Computed values

Si$_{5}$Sn (space group I$\bar{4}$m2) (biaxially strained by +3% in the (001) plane) was studied in LAK, where its average volume per atom equals 24 Å3/atom.
H$_{4}$LiNi$_{3}$ (space group Pm$\bar{3}$m) was studied in DFT-PBE, where its average volume per atom equals 6 Å3/atom.
Within PET-OMAD-S (machine-learned potential), BaMg$_{2}$Sb$_{2}$ (space group P$\bar{3}$m1) is found to have an average volume per atom of 32 Å3/atom. When it is measured, the volume is 31.92 Å³/atom (diffraction).
Within DFT-r2SCAN, alpha-GeTe (space group R3m) (-1% biaxial strain in the (0001) plane) is found to have an average volume per atom of 28 Å3/atom. Experimentally, unstrained GeTe (Fm-3m) has a volume of 26.81 Å³/atom (diffraction).
Within DFT-PBEsol, cubic Li$_{2}$S (remark: doubtful) is found to have an average volume per atom of 15 Å3/atom. Experimentally, it has a volume of 15.62 Å³/atom (diffraction).
Y2C (space group R-3m) (+3% biaxial strain in the (0001) plane) was studied in DFT-r2SCAN, where its average volume per atom equals 24 Å3/atom. In the lab, unstrained Y2C (R-3m) shows a volume of 22.71 Å³/atom (diffraction).
Within DFT-r2SCAN, CuNi$_{2}$Si (space group Fm$\bar{3}$m) is found to have an average volume per atom of 11 Å3/atom.
AlIn$_{2}$Sb$_{3}$ (space group P3m1) was studied in DFT (LDA), where its average volume per atom equals 32 Å3/atom.
Within PET-MAD-S 1.6 (machine-learned potential), Al$_{2}$AsGaSb$_{2}$ (space group I$\bar{4}$m2) is found to have an average volume per atom of 27 Å3/atom.
Within DFT-PBEsol, delafossite AgInO2 (space group R-3m) (at 5 GPa) is found to have an average volume per atom of 14 Å3/atom. In experiments on AgInO2 (R-3m) at ambient pressure, the volume is 14.63 Å³/atom (diffraction).
Within DFT-r2SCAN, Rb (space group I4/mmm) is found to have an average volume per atom of 95 Å3/atom. Measurements on Rb (Im-3m) find a volume of 88.56 Å³/atom (90 K, diffraction).
CoNiSi$_{2}$ (space group P4/mmm) was studied in DFT-PBE, where its average volume per atom equals 11 Å3/atom.
Within DFT (LDA), ZrTiN2 (space group R-3m) is found to have an average volume per atom of 10 Å3/atom.
B3 AlP (biaxially strained by -1.2% in the (001) plane) was studied in GFN1-xTB (tight binding), where its average volume per atom equals 21 Å3/atom.
AlCu (space group P3m1) was studied in DFT-r2SCAN, where its average volume per atom equals 14 Å3/atom. Experiment gives AlCu (C2/m) a volume of 14.03 Å³/atom (diffraction).
Al$_{2}$Ni (space group P$\bar{3}$m1) was studied in DFT-PBEsol, where its average volume per atom equals 14 Å3/atom.